First-principles data

formula	space group	theory	remark	result	observed
Rb2PdH6	Fm-3m	DFT-LDA	-	ε(0) 5.6	-
LaInSi2	P-3m1	DFT (PBEsol)	without LO-TO splitting	ω_max(Γ) 311 cm⁻¹	-
TaNb3B2C2	Cm	SCAN	doubtful: it includes the strain energy of another functional's geometry	energy of mixing ΔE_mix (reference states: TaNb3B4 and TaNb3C4, both in space group Cm) 375.9 meV atom⁻¹	-
TlFeS2	C2/m	HSE06 hybrid DFT	not the ground state; doubtful: it relaxed to a cell whose proportions differ from the given one's by over 8%	V/N 24.3 Å³ per atom	volume 23.69 Å³/atom (diffraction)